First-principles data

formula; symmetry; case; method; remark; result; observed
Ba4Zn3Ga5; P-6m2; -; r²SCAN; the magnetic order is undecided; net moment 0.0 μB/atom; -
RhB; P6₃/mmc; -; r²SCAN; -; "spin polarisation of the current, negative for the minority spin 0.00 %; lowest plasma frequency of any direction 4.62 eV; highest plasma frequency of any direction 5.26 eV; resistivity times mean free path 18.3 10⁻¹⁶ Ω m²; resistivity times mean free path, along the best axis 13.1 10⁻¹⁶ Ω m²; resistivity times mean free path, along the worst axis 22.7 10⁻¹⁶ Ω m²"; -
Ag₂ZnSiS₄; Pc; -; strained cells' stresses (r2SCAN); -; longitudinal modulus, as AMSET was given it 94 GPa; -
rock-salt SnTe; -; -; r²SCAN; -; "shear modulus 31 GPa; Young's modulus 75 GPa"; shear modulus 20.8 GPa (isotropic average of measured elastic constants), Young's modulus 51.2 GPa (ultrasonic pulse echo)
pyrochlore Tl₂Ru₂O₇; -; (2 1 0) facet; r²SCAN; -; surface energy 1.1 J/m2; -
In₂AlN₃; Cmc2₁; (1 1 0) facet; GGA-PBEsol; -; surface energy 1.7 J/m2; -
Zn3SeS2; Fdd2; -; phonons at Γ and the response to a field (r2SCAN+rVV10); -; "static permittivity, as AMSET was given it 8.7; polar phonon's effective energy 39 meV"; -
VSbO₄; I4₁/amd; -; r2SCAN+rVV10; -; energy of formation -2.0 eV/atom; -
Zr₃Se₄; Cmmm; -; r²SCAN; -; "shear modulus 42 GPa; Young's modulus 108 GPa"; -
Y₂Rh₃In₅; Cmc2₁; -; phonons alone in r2SCAN, at 300 K; -; mean free path of electrons at 300 K in r2SCAN 3.5 nm; -
TiWN2; P4/mmm; (001) surface; r²SCAN; perhaps lowered by a distortion; surface energy 1.1 J/m2; -
Zr8O3N2; C2/m; -; phonons alone in r2SCAN, at 300 K; -; "mean free path of electrons at 300 K in r2SCAN, with any correction for spin-orbit coupling 3.8 nm; phonon-limited resistivity at 300 K 115.91 μΩ cm"; -
Sc4C; P-3m1; (01-14) surface; r²SCAN; -; surface energy 1.2 J/m2; -
Ti2Si; I4/mcm; -; GGA-PBEsol; -; calculated band gap 0.0 eV; -
ScHfN; P3m1; -; r²SCAN; -; "largest atomic moment 0.11 μB; magnetisation 0.08 T; size of the spin polarisation at Fermi level 55 %; lead of parallel spins over the best other order 31 meV per magnetic atom"; -
ordered MgSiAs₁.₅P₀.₅; C2; -; HSE; -; calculated least direct gap 1.80 eV; -
Pr₂SeS₂; P-3m1; -; HSE; -; "density 5.15 g/cm³; energy above competing phases 29 meV/atom"; -
Y4S5; I4/m; -; DFT-LDA; -; volume 22 Å³/atom; -
Sc₅P₃; P6₃/mcm; -; r²SCAN; -; energy of formation -1.3 eV/atom; -
scheelite-type HfSiO4; I41/a; -; HSE; -; calculated band gap 6.7 eV; HfSiO4 (amorphous): band gap 6.0 eV
Sr₃Sc₄O₉; R3; (10-17) facet; r²SCAN; -; surface energy 1.2 J/m2; -
BaPb₂Bi₂; R-3m; -; r²SCAN; -; "density 8.28 g/cm³; energy above competing phases -23 meV/atom; cohesive energy 2.94 eV/atom; states at Fermi level 0.04 per eV per atom"; -
Nd₂C₂S; C2/c; -; HSE; 4f moments left out; net moment 0.0 μB/atom; -
HgCd₂S₃; Cc; -; PBEsol, with the gap widened to HSE06's; -; "electronic permittivity with the gap widened to HSE06's 6.2; static permittivity with the gap widened to HSE06's 12.2"; -